{"compound": "PdSiSe", "space_group": "#29", "method": "SCAN", "remark": "doubtful: it includes the strain energy of another functional's geometry", "formation energy per atom [eV/atom]": -0.50}
{"compound": "TlC4O2F2", "space_group": "#2", "system": "under uniaxial strain of +1.5% in the [010] direction", "observed": "unstrained TlC4O2F2 (P-1): volume = 13.59 Å³/atom (293 K, diffraction)", "method": "DFT (r2SCAN)", "atomic volume [Å³/atom]": 13.4}